Relaxed structures from a DFT study of Cd on Pb's site in PbTiO3 (P4mm)

They can include metastable forms and reference structures, such as a clean host or a free molecule. Learned potentials proposed many of the starting structures, and made any amorphous part.

A periodic cell (CdO36Pb11Ti12), relaxed in r2SCAN with forces of up to 0.11 eV/Å left:
60
Lattice="7.6846 -3.8423 4.4826 3.8423 7.6846 -4.4826 -3.8423 7.6846 4.4826" pbc="T T T"
Cd 3.825 7.669 -4.205
O 3.833 5.746 -2.738
Ti 5.76 5.768 -2.314
O 1.752 1.755 -0.598
O 1.896 5.765 -0.551
O 5.765 5.754 -0.554
O 1.908 9.618 -0.563
Pb -0.015 3.805 0.115
Pb 7.748 3.842 0.099
Pb 3.863 3.864 0.106
Pb 0.007 7.696 0.09
Pb 3.847 7.709 0.12
Pb 7.688 7.696 0.094
Pb 3.829 11.516 0.116
Pb -0.018 11.56 0.138
O 7.701 5.762 1.65
O 1.917 -0.014 1.725
O 5.779 -0.023 1.684
O -0.01 1.926 1.722
O 3.836 1.911 1.657
O 7.698 1.919 1.651
O 1.921 3.836 1.67
O 5.76 3.843 1.663
O 9.59 3.844 1.74
O -0.018 5.775 1.709
O 3.849 5.766 1.668
O 1.929 7.697 1.685
O 5.785 7.712 1.684
O -0.018 9.595 1.731
O 3.857 9.629 1.705
O 1.907 11.533 1.684
Ti 1.915 1.916 2.127
Ti 5.772 1.911 2.095
Ti 1.905 5.771 2.111
Ti 5.781 5.771 2.101
Ti 5.81 9.651 2.108
Ti 9.606 1.915 2.173
Ti 9.609 5.761 2.16
Ti 1.911 9.612 2.152
O 5.936 -2.08 3.859
O 1.933 1.929 3.887
O 5.775 1.921 3.851
O 1.933 5.782 3.869
O 5.791 5.765 3.858
O -2.078 5.918 3.877
O 1.925 9.603 3.908
O 5.958 9.783 3.864
Pb 3.855 3.846 4.473
Pb -0.046 7.668 4.594
Pb 3.829 7.671 4.576
O 3.851 1.93 6.063
O 1.931 3.845 6.059
O 5.75 3.843 6.082
O 3.844 5.753 6.059
O 5.749 0.01 6.177
O 0.003 5.744 6.184
O 5.74 7.675 6.192
Ti 5.732 1.955 6.603
Ti 1.957 5.731 6.587
Ti 5.733 5.726 6.614

A periodic cell (CdO36Pb11Ti12, charge +2), relaxed in r2SCAN with forces of up to 0.26 eV/Å left:
60
Lattice="7.6846 -3.8423 4.4826 3.8423 7.6846 -4.4826 -3.8423 7.6846 4.4826" pbc="T T T"
O 3.847 5.81 -2.795
Ti 5.716 5.684 -2.3
O 1.962 1.896 -0.604
O 1.891 5.771 -0.573
O 1.941 9.591 -0.633
O 5.689 5.669 -0.538
Pb 3.861 3.86 0.049
Pb 7.655 3.79 0.056
Pb -0.02 7.733 0.076
Pb 3.787 7.724 0.054
Pb 7.665 7.719 0.087
Pb -0.049 11.555 0.07
Pb 3.822 11.581 0.113
O 5.787 0.009 1.741
O 0.669 0.891 1.685
O 7.715 1.943 1.658
O 5.778 3.856 1.697
O 9.595 3.884 1.664
O 3.775 5.712 1.701
O -0.023 5.811 1.684
O 7.621 5.813 1.713
O 1.921 7.71 1.689
O 5.724 7.701 1.652
O 0 9.622 1.658
O 3.828 9.658 1.67
O 1.894 11.539 1.677
O 3.905 1.95 1.768
O 1.758 3.82 1.773
O 1.922 0.081 1.851
Ti 5.76 9.63 2.02
Ti 9.634 1.956 2.148
Ti 9.401 5.747 2.1
Ti 1.868 5.816 2.145
Ti 5.664 5.778 2.119
Ti 1.905 9.608 2.135
Ti 5.834 1.932 2.163
Ti 2.118 2.072 2.268
O 5.903 9.751 3.795
O 5.986 -2.076 3.945
O 5.873 1.89 3.926
O 1.875 5.848 3.904
O 5.714 5.805 3.879
O -2.099 5.989 3.867
O 1.892 9.635 3.9
O 1.954 1.99 4.032
Cd 7.454 11.33 4.392
Pb 7.674 0.112 4.485
Pb 0.01 7.691 4.545
Pb 3.873 3.936 4.564
Pb 3.841 7.683 4.587
O 3.869 1.879 6.078
O 1.909 3.9 6.113
O 5.738 3.865 6.118
O 3.836 5.791 6.144
O 5.909 -0.08 6.161
O -0.062 5.861 6.247
O 5.773 7.723 6.158
Ti 5.744 1.985 6.595
Ti 5.775 5.786 6.627
Ti 1.955 5.77 6.663

A periodic cell (CdO36Pb11Ti12), relaxed in r2SCAN with forces of up to 0.11 eV/Å left:
60
Lattice="7.6846 -3.8423 4.4826 3.8423 7.6846 -4.4826 -3.8423 7.6846 4.4826" pbc="T T T"
Cd 3.789 7.683 -4.227
O 3.846 5.782 -2.745
Ti 5.779 5.803 -2.338
O 1.839 1.851 -0.616
O 5.794 5.811 -0.579
O 1.938 9.672 -0.572
O 1.904 5.767 -0.548
Pb 0.009 3.835 0.091
Pb 3.867 3.872 0.089
Pb 7.759 3.865 0.086
Pb 0.02 7.729 0.074
Pb 3.883 7.742 0.104
Pb 7.711 7.719 0.074
Pb 0.006 11.602 0.108
Pb 3.839 11.56 0.085
O 3.856 1.925 1.649
O 7.718 1.942 1.634
O 3.868 5.793 1.647
O 7.72 5.791 1.636
O 1.917 0.017 1.654
O 5.809 0.001 1.673
O 0.003 1.935 1.678
O 1.934 3.864 1.661
O 5.78 3.867 1.651
O 0.003 5.8 1.694
O 1.951 7.731 1.661
O 5.808 7.748 1.681
O 0.012 9.634 1.696
O 3.885 9.669 1.692
O 1.929 11.572 1.665
O 9.593 3.869 1.759
Ti 1.925 1.937 2.101
Ti 5.797 1.939 2.088
Ti 1.929 5.804 2.094
Ti 5.8 5.802 2.085
Ti 1.94 9.643 2.129
Ti 5.842 9.699 2.083
Ti 9.626 1.947 2.176
Ti 9.63 5.797 2.151
O 5.965 -2.1 3.844
O 5.812 1.953 3.842
O 5.807 5.786 3.841
O 6.029 9.888 3.834
O 1.938 1.922 3.859
O 1.969 5.825 3.851
O -2.055 5.914 3.855
O 1.938 9.628 3.886
Pb 3.895 3.889 4.446
Pb -0.025 7.696 4.564
Pb 3.846 7.696 4.557
O 3.871 1.963 6.022
O 1.957 3.88 6.009
O 3.873 5.782 6.047
O 5.772 3.878 6.078
O 5.77 0.039 6.157
O 0.027 5.781 6.17
O 5.764 7.711 6.164
Ti 5.758 1.986 6.581
Ti 1.984 5.752 6.574
Ti 5.772 5.775 6.591

A periodic cell (CdO69Pb22Ti23), relaxed in r2SCAN:
115
Lattice="-11.5269 3.8423 0 0 -11.5269 4.4826 -3.8423 7.6846 8.9651" pbc="T T T"
Cd -11.534 3.837 0.256
O -3.836 -1.917 1.667
O -9.608 0.008 1.666
O -5.778 -0.002 1.668
O -1.924 0 1.737
O -11.526 1.916 1.738
O -7.696 1.929 1.656
O -3.834 1.915 1.662
O -9.609 3.843 1.718
Ti -9.614 -1.924 2.127
Ti -5.759 -1.919 2.113
Ti -5.767 1.925 2.102
Ti -1.912 1.916 2.149
Ti -1.909 -1.912 2.159
Ti -9.611 1.935 2.153
O -9.803 -5.956 3.867
O -5.743 -5.781 3.895
O -1.92 -5.743 3.891
O -9.605 -1.903 3.882
O -5.771 -1.929 3.871
O -1.931 -1.932 3.918
O -9.584 1.917 3.91
O -5.77 1.942 3.861
O -1.931 1.952 3.908
O -9.585 5.775 3.905
Pb -7.751 -7.69 4.572
Pb -3.855 -7.679 4.582
Pb -11.525 -3.902 4.571
Pb -7.68 -3.829 4.577
Pb -3.835 -3.839 4.572
Pb -11.519 0.001 4.574
Pb -7.683 0.018 4.568
Pb -3.838 0.015 4.585
Pb -3.845 3.837 4.577
Pb -11.518 3.857 4.595
Pb -7.669 3.866 4.612
O -5.756 -7.688 6.121
O -1.916 -7.699 6.123
O -7.7 -5.773 6.122
O -3.843 -5.776 6.135
O -9.607 -3.856 6.128
O -5.776 -3.843 6.131
O -11.52 -1.925 6.14
O -7.688 -1.934 6.122
O -5.769 0.007 6.149
O -11.527 -5.762 6.204
O -1.919 -3.846 6.158
O -3.845 -1.921 6.158
O -9.598 0 6.162
O -11.518 1.925 6.157
O -7.677 1.931 6.169
O -3.846 1.917 6.172
O -13.447 3.849 6.154
O -9.601 3.852 6.176
O -5.748 3.864 6.216
O -11.53 5.77 6.175
O -7.665 5.787 6.226
O -13.466 7.705 6.214
Ti -9.616 -5.772 6.628
Ti -5.777 -5.773 6.569
Ti -1.908 -5.774 6.58
Ti -9.61 -1.927 6.591
Ti -5.768 -1.91 6.59
Ti -1.915 -1.917 6.597
Ti -9.599 1.921 6.617
Ti -5.762 1.931 6.636
Ti -13.451 5.773 6.634
Ti -9.602 5.769 6.641
Ti -5.716 5.811 6.62
O -5.791 -5.785 8.326
O -13.431 -1.95 8.338
O -5.787 -1.913 8.346
O -9.606 -1.938 8.351
O -13.432 1.929 8.354
O -9.602 1.922 8.377
O -5.77 1.894 8.391
O -13.451 5.739 8.39
O -9.636 5.771 8.398
O -5.555 5.968 8.371
O -13.65 9.802 8.365
Pb -3.843 -3.846 8.956
Pb -11.54 -3.827 9.097
Pb -7.699 -3.843 9.064
Pb -11.518 -0.014 9.06
Pb -7.672 -0.024 9.092
Pb -3.843 0.011 9.057
Pb -11.545 3.822 9.08
Pb -7.697 3.817 9.091
Pb -3.841 3.893 9.084
Pb -11.517 7.667 9.079
Pb -7.627 7.683 9.072
O -3.843 -5.749 10.545
O -5.746 -3.845 10.543
O -3.843 -1.937 10.541
O -13.463 -0.004 10.54
O -7.684 1.925 10.635
O -9.601 3.83 10.636
O -5.764 3.85 10.637
O -11.53 5.762 10.63
O -9.616 -3.838 10.662
O -11.545 -1.904 10.692
O -7.668 -1.943 10.693
O -9.593 -0.01 10.653
O -5.75 -0.02 10.69
O -11.542 1.897 10.685
O -3.843 1.924 10.65
O -13.462 3.822 10.68
Ti -5.721 -1.968 11.088
Ti -13.493 -1.879 11.096
Ti -9.606 -1.927 11.13
Ti -13.493 1.877 11.081
Ti -9.616 1.906 11.104
Ti -5.757 1.917 11.101
O -5.566 -2.125 12.841
O -9.607 -1.929 12.88

A periodic cell (CdO36Pb11Ti12), relaxed in HSE06 with forces of up to 0.15 eV/Å left:
60
Lattice="7.6846 -3.8423 4.4826 3.8423 7.6846 -4.4826 -3.8423 7.6846 4.4826" pbc="T T T"
Cd 3.825 7.67 -4.166
O 3.832 5.752 -2.751
Ti 5.757 5.77 -2.311
O 1.747 1.75 -0.628
O 1.897 5.764 -0.584
O 5.764 5.756 -0.591
O 1.907 9.615 -0.595
Pb 7.745 3.836 0.136
Pb 3.861 3.857 0.147
Pb -0.001 7.696 0.121
Pb 7.695 7.692 0.13
Pb 3.825 11.521 0.144
Pb -0.02 3.808 0.152
Pb 3.847 7.711 0.152
Pb -0.019 11.559 0.166
O 1.913 -0.013 1.707
O 5.785 -0.023 1.68
O -0.01 1.919 1.706
O 3.835 1.903 1.655
O 7.697 1.918 1.653
O 1.915 3.836 1.666
O 5.758 3.842 1.658
O 9.599 3.843 1.723
O -0.019 5.778 1.711
O 3.849 5.766 1.658
O 7.7 5.759 1.651
O 1.928 7.697 1.676
O 5.789 7.712 1.682
O -0.02 9.594 1.732
O 3.86 9.633 1.702
O 1.906 11.533 1.684
Ti 1.91 1.913 2.135
Ti 5.773 1.913 2.107
Ti 1.905 5.771 2.122
Ti 5.78 5.771 2.113
Ti 5.814 9.654 2.116
Ti 9.607 1.921 2.179
Ti 9.611 5.76 2.167
Ti 1.911 9.61 2.157
O 5.937 -2.086 3.828
O 5.777 1.918 3.821
O 1.934 5.78 3.838
O 5.79 5.766 3.827
O -2.087 5.922 3.846
O 5.965 9.792 3.83
O 1.93 1.925 3.853
O 1.925 9.6 3.873
Pb 3.858 3.851 4.495
Pb -0.044 7.665 4.624
Pb 3.839 7.674 4.609
O 3.851 1.933 6.053
O 1.933 3.846 6.051
O 5.746 3.844 6.079
O 3.845 5.754 6.057
O 5.75 0.011 6.18
O 0.004 5.747 6.186
O 5.747 7.675 6.199
Ti 5.731 1.959 6.613
Ti 1.961 5.729 6.597
Ti 5.729 5.724 6.624

A periodic cell (CdO36Pb11Ti12, charge +2), relaxed in HSE06 with forces of up to 0.35 eV/Å left:
60
Lattice="7.6846 -3.8423 4.4826 3.8423 7.6846 -4.4826 -3.8423 7.6846 4.4826" pbc="T T T"
O 3.846 5.809 -2.805
Ti 5.714 5.675 -2.304
O 1.918 9.588 -0.651
O 1.943 1.888 -0.643
O 5.68 5.671 -0.58
O 1.902 5.776 -0.612
Pb -0.017 3.968 0.033
Pb 7.649 3.798 0.088
Pb 3.881 3.87 0.085
Pb -0.023 7.731 0.118
Pb 3.793 7.734 0.088
Pb 7.649 7.725 0.12
Pb -0.052 11.547 0.119
Pb 3.829 11.568 0.141
O 5.792 0.006 1.731
O 0.706 0.909 1.677
O 7.713 1.95 1.652
O 5.774 3.854 1.691
O 9.584 3.897 1.659
O 3.775 5.718 1.69
O -0.027 5.807 1.684
O 7.606 5.811 1.717
O 1.923 7.707 1.687
O 5.722 7.706 1.66
O -0.001 9.614 1.668
O 3.834 9.66 1.675
O 1.895 11.536 1.684
O 1.916 0.099 1.846
O 3.915 1.947 1.761
O 1.777 3.81 1.764
Ti 5.765 9.637 2.035
Ti 9.631 1.961 2.146
Ti 9.367 5.746 2.121
Ti 5.657 5.778 2.133
Ti 1.905 9.602 2.14
Ti 5.836 1.929 2.165
Ti 1.871 5.812 2.151
Ti 2.144 2.069 2.272
O -2.099 5.99 3.84
O 5.909 9.763 3.771
O 5.988 -2.073 3.902
O 5.875 1.892 3.892
O 5.707 5.802 3.853
O 1.868 5.851 3.871
O 1.896 9.625 3.868
O 1.974 1.996 4.005
Cd 7.435 11.322 4.433
Pb 3.87 3.934 4.584
Pb 0.037 7.684 4.578
Pb 3.843 7.683 4.623
O 3.87 1.88 6.078
O 1.913 3.899 6.104
O 5.735 3.86 6.112
O 3.836 5.79 6.129
O 5.897 -0.098 6.153
O -0.063 5.855 6.234
O 5.772 7.726 6.158
Ti 5.738 1.988 6.606
Ti 5.771 5.785 6.627
Ti 1.963 5.764 6.66

A periodic cell (CdO36Pb11Ti12, charge +2), relaxed in DD-RSH-CAM with forces of up to 0.23 eV/Å left:
60
Lattice="7.6846 -3.8423 4.4826 3.8423 7.6846 -4.4826 -3.8423 7.6846 4.4826" pbc="T T T"
O 3.843 5.812 -2.812
Ti 5.714 5.676 -2.312
O 1.94 1.89 -0.666
O 5.672 5.667 -0.6
O 1.897 5.772 -0.624
O 1.901 9.585 -0.647
Pb 7.641 3.794 0.102
Pb 3.885 3.875 0.101
Pb -0.033 3.963 0.066
Pb -0.026 7.724 0.122
Pb 3.792 7.733 0.106
Pb 7.649 7.737 0.139
Pb -0.057 11.549 0.123
Pb 3.836 11.568 0.16
O 5.795 0.007 1.722
O 0.747 0.912 1.673
O 7.714 1.948 1.651
O 5.766 3.855 1.686
O 9.59 3.904 1.661
O 3.78 5.733 1.688
O -0.024 5.794 1.687
O 7.595 5.801 1.723
O 1.913 7.707 1.686
O 5.731 7.707 1.66
O -0.003 9.618 1.663
O 3.831 9.664 1.669
O 1.884 11.539 1.687
O 3.925 1.939 1.77
O 1.799 3.818 1.774
O 1.926 0.101 1.852
Ti 5.766 9.64 2.029
Ti 9.625 1.962 2.15
Ti 9.356 5.749 2.134
Ti 1.877 5.812 2.15
Ti 5.658 5.779 2.138
Ti 1.901 9.603 2.135
Ti 5.838 1.931 2.165
Ti 2.154 2.073 2.28
O 5.699 5.801 3.845
O -2.103 5.988 3.825
O 1.893 9.626 3.849
O 5.914 9.782 3.753
O 5.982 -2.086 3.874
O 5.888 1.877 3.88
O 1.868 5.854 3.857
O 1.99 1.989 4.006
Cd 7.434 11.335 4.456
Pb 3.877 3.932 4.59
Pb 0.043 7.678 4.592
Pb 3.841 7.677 4.63
O 3.87 1.89 6.084
O 1.917 3.897 6.097
O 5.741 3.857 6.114
O 3.834 5.787 6.126
O 5.877 -0.105 6.16
O -0.065 5.841 6.22
O 5.769 7.731 6.154
Ti 5.734 1.992 6.606
Ti 5.77 5.784 6.623
Ti 1.959 5.763 6.652

A periodic cell (CdO36Pb11Ti12), relaxed in DD-RSH-CAM with forces of up to 0.14 eV/Å left:
60
Lattice="7.6846 -3.8423 4.4826 3.8423 7.6846 -4.4826 -3.8423 7.6846 4.4826" pbc="T T T"
Cd 3.825 7.669 -4.158
O 3.831 5.753 -2.757
Ti 5.754 5.771 -2.314
O 1.749 1.752 -0.644
O 1.899 5.765 -0.599
O 5.763 5.757 -0.605
O 1.909 9.614 -0.611
Pb -0.002 7.696 0.137
Pb 7.694 7.694 0.149
Pb -0.019 3.808 0.169
Pb 7.745 3.836 0.154
Pb 3.862 3.859 0.165
Pb 3.847 7.711 0.166
Pb 3.827 11.52 0.162
Pb -0.018 11.559 0.182
O 1.913 -0.013 1.702
O 5.786 -0.023 1.68
O -0.01 1.919 1.7
O 3.834 1.903 1.657
O 7.697 1.919 1.658
O 1.915 3.836 1.669
O 5.758 3.842 1.658
O 9.601 3.844 1.717
O -0.017 5.779 1.71
O 3.849 5.767 1.657
O 7.7 5.759 1.654
O 1.929 7.697 1.676
O 5.789 7.712 1.682
O -0.02 9.595 1.731
O 3.86 9.633 1.702
O 1.906 11.532 1.687
Ti 1.908 1.911 2.132
Ti 5.772 1.913 2.106
Ti 1.906 5.771 2.121
Ti 5.78 5.77 2.111
Ti 5.814 9.653 2.113
Ti 9.608 1.923 2.176
Ti 9.613 5.759 2.164
Ti 1.911 9.609 2.156
O 5.935 -2.084 3.813
O 1.93 1.924 3.839
O 5.774 1.919 3.808
O 1.936 5.778 3.825
O 5.787 5.764 3.813
O -2.085 5.92 3.83
O 5.962 9.791 3.814
O 1.925 9.599 3.86
Pb 3.858 3.851 4.512
Pb -0.044 7.664 4.64
Pb 3.838 7.671 4.628
O 3.851 1.934 6.057
O 1.933 3.846 6.056
O 5.746 3.845 6.082
O 3.845 5.754 6.062
O 5.751 0.011 6.181
O 0.003 5.747 6.188
O 5.748 7.676 6.201
Ti 5.733 1.959 6.61
Ti 1.96 5.729 6.594
Ti 5.73 5.725 6.621
